Compound  Symmetry  System  experimental value  Functional  Remark  Calculated direct band gap [eV]
RbAu3PI  P3m1  +4.5% shear strain between [11-20] and [0001]  -  DFT-HSE06  -  1.045
β-sodium thioantimonate  -  -  -  DFT (LDA)  -  1.834
BST50  No. 225  -  BaSrTi2O6 (alloy, Pm-3m): smallest direct gap = 3.96 eV (film, optical transmittance)  PBE0  -  3.912
TaNbO₅  No. 10  -  -  r2SCAN+rVV10  -  2.817
CaPbTe2  P4/mmm  +1.6% biaxial strain in the (001) plane  -  optB88-vdW  -  1.167
MgBe₂P₂  No. 164  -  -  DFT (LDA)  -  2.723
delta-MgB₂H₈  -  -  -  optB86b-vdW  -  5.391
demicheleite-(Br) (bismuth sulfobromide)  -  -3% biaxial strain in the (100) plane  BiSBr (Pnma): smallest direct gap = 2.25 eV (nanostructure, optical absorption)  PBE+D3(BJ)  -  2.095
cinnabar-type CdTe  P3121  -0.75% biaxial strain in the (0001) plane  unstrained CdTe (cubic, F-43m): band gap = 1.44 eV (direct)  r2SCAN0  doubtful: the step to a band edge, which was taken from another method's bands, may not hold here  1.937
Cu₂ZnTiSe₄  No. 121  -  -  DFT-r2SCAN  -  0.766
HZO  No. 59  -  -  GW (G0W0 from PBE)  -  5.886
rhombohedral aluminium fluoride  -  at 6 GPa  AlF3 (R-3c) at ambient pressure: band gap = 11.0 eV (approximate value)  WC  -  8.109
Hf₂ZrSnO₈  No. 65  -  -  DFT-PBE  -  2.696
Ge₅Si₃  No. 156  -  -  GW (G0W0 from PBEsol)  -  0.735
Ge₂SbBiTe₅  No. 156  -  -  HSEsol  -  0.678
W₃MoO₁₂  No. 38  -1.2% uniaxial strain along [010]  -  PBE0@PBE  -  2.608
SnGe2SiO8  C2  -  -  RPBE  -  3.115
scandium fluoride  No. 164  at 12 GPa  -  AM05  -  5.898
YIn₂AlN₄  No. 10  -  -  r2SCANh  -  2.090
SnSiO₄  No. 5  -  -  PBE0  -  5.090
α-germanium telluride  -  -1.5% biaxial strain in the (0001) plane  -  DFT-PBEsol  -  0.442
Ca₂HfSnO₆  No. 225  -  -  DFT-PBEsol  -  3.679
Pb₃ZrTi₂O₉  No. 123  -  -  PBE0  -  3.756
Hf₂ZrS₂Se₄  -  2D form, +1% biaxial strain in its plane  -  HSE06@PBE  -  1.778